Simulation summary

Task: estimate the LDA result for K$_2$LiNbO$_4$ (I$\bar{4}$).
Answer: calculated smallest direct gap 4.333 eV

Task: estimate the HSE06 result for AuO$_2$Rh (P6$_3$/mmc).
Answer: calculated smallest direct gap 2.648 eV

Q: What does HSE06 give for Br$_2$I$_2$In$_2$Pb (C2/m) (biaxially strained by +0.8% in the (100) plane)?
A: The calculated smallest direct gap is 2.236 eV.

Task: estimate the HSE06 result for CdPb$_3$Te$_4$ (Pmm2).
Answer: calculated smallest direct gap 1.085 eV, hole mass (harmonic mean over directions) 0.117 m_e, shear modulus (Hill average) 19.14 GPa, Young's modulus (Hill average) 47.66 GPa, Poisson's ratio (Hill average) 0.245 and longitudinal speed of sound in a polycrystal 2.720 km/s

Task: estimate the B3LYP result for CsIrTe2 (P63/mmc).
Answer: calculated smallest direct gap 1.978 eV

Q: What does HSE06 give for Br$_6$HfIn$_2$ (C2/m)?
A: The calculated smallest direct gap is 3.672 eV and the hole mass (harmonic mean over directions) is 1.312 m_e.

Task: estimate the HSE06 result for Mg3Al2O6 (R3m) (on the lattice of Mg3Ga2O6).
Answer: calculated smallest direct gap 5.060 eV

Task: estimate the HSE06 result for Mg$_5$S$_3$SeTe (Imm2) (at 0.5 GPa).
Answer: calculated smallest direct gap 2.859 eV

Q: What does r2SCAN0 give for FLaTe (P4/nmm)?
A: The calculated smallest direct gap is 2.293 eV.

Q: What does HSE06 give for Hg$_3$S$_2$Se (C2/c)?
A: The calculated smallest direct gap is 2.363 eV.

Q: What does LC-ωPBE give for MgZn4S4Se (R3m) (+1% biaxial strain in the (0001) plane)?
A: The calculated smallest direct gap is 7.589 eV.

Task: estimate the r2SCAN result for β-Mg$_2$Si (biaxially strained by +2% in the (110) plane).
Answer: calculated smallest direct gap 2.144 eV
Experiment gives unstrained Mg2Si (Fm-3m) a smallest direct gap of 2.17 eV (roughly, at 77 K, by reflectivity).

Task: estimate the MS-PBEl result for ordered Cd$_{0.25}$Zn$_{0.75}$Se (P$\bar{4}$m2).
Answer: calculated smallest direct gap 1.298 eV
When Cd0.25Zn0.75Se (alloy, F-43m) is measured, the band gap is 2.46 eV (film, 15 K, photoluminescence).

Task: estimate the DD-RSH-CAM result for Al$_2$BP$_3$ (P3m1) (uniaxial [0001] strain of +2%).
Answer: calculated smallest direct gap 2.063 eV

Q: What does LC-ωPBE give for B5P2AsBi2 (C2) (at 5 GPa)?
A: The calculated smallest direct gap is 6.311 eV.

Q: What does PBE0+SOC give for Al$_7$As$_5$Bi$_3$In (R3m)?
A: The calculated smallest direct gap is 0.458 eV.

Task: estimate the DD-r2SCANH result for GeK$_2$MgO$_4$ (I$\bar{4}$).
Answer: calculated smallest direct gap 7.658 eV

Task: estimate the PBEsol result for wolframite-type NbO$_4$Sc (uniaxial [001] strain of -1%).
Answer: calculated smallest direct gap 3.630 eV
In experiments on unstrained NbO4Sc (monoclinic wolframite-type, P2/c), the band gap is 4.8 eV (powder, UV-vis diffuse reflectance).

Q: What does LDA give for Cs$_3$Pd$_2$RbTe$_4$ (C2) (at 4 GPa)?
A: The calculated smallest direct gap is 0.725 eV.

Q: What does PBEsol give for BiNa$_2$SeTe$_3$Y (Pm)?
A: The calculated smallest direct gap is 1.571 eV.

Task: estimate the optB88-vdW result for BaLa$_2$O$_4$ (Fd$\bar{3}$m).
Answer: calculated smallest direct gap 3.485 eV

Q: What does MS0 give for In2ZrF6 (P-3m1) (-3.6% biaxial strain in the (0001) plane)?
A: The calculated smallest direct gap is 3.656 eV.

Q: What does revPBE0+SOC give for Pb$_3$S$_3$Se$_2$Sn$_2$ (R3m) (at 0.5 GPa)?
A: The calculated smallest direct gap is 1.186 eV.

Q: What does GW (G0W0 from HSE06) give for CuMo$_2$O$_8$Y (P$\bar{1}$)?
A: The calculated smallest direct gap is 2.037 eV.

Q: What does HISS give for BaCaHP (P6$_3$mc)?
A: The calculated smallest direct gap is 2.754 eV.

Task: estimate the r2SCAN+rVV10 result for AsBGaN (P$\bar{6}$m2) (at 2 GPa) (remark: doubtful: the gap is so narrow that the bands may be crossed or inverted).
Answer: calculated smallest direct gap 0.332 eV

Task: estimate the optB86b-vdW result for Ba$_4$MgSe$_5$ (R$\bar{3}$m).
Answer: calculated smallest direct gap 2.107 eV

Q: What does PBEsol give for PbCd2S3 (Imm2) (+4.5% uniaxial strain along [001])?
A: The calculated smallest direct gap is 1.854 eV.

Q: What does Hartree-Fock give for GeSc$_2$Te$_4$ (R$\bar{3}$m) (biaxially strained by +1.5% in the (0001) plane)?
A: The calculated smallest direct gap is 5.863 eV.

Q: What does BEEF-vdW give for PbSe$_3$TeZn$_3$ (Pm)?
A: The calculated smallest direct gap is 1.540 eV.

Q: What does HSE12 give for Al3NPAs (P3m1) (-0.5% biaxial strain in the (11-20) plane)?
A: The calculated smallest direct gap is 0.479 eV, the energy relative to the unstrained cell is 0.757 meV/atom and the mean in-plane stress, positive in tension is -1.262 GPa.

Q: What does HSE06+D3(BJ) give for Bi$_3$F$_4$O$_4$Sb (Cm)?
A: The calculated smallest direct gap is 4.407 eV, the shear modulus (Hill average) is 29.73 GPa, the Young's modulus (Hill average) is 74.14 GPa and the Poisson's ratio (Hill average) is 0.247.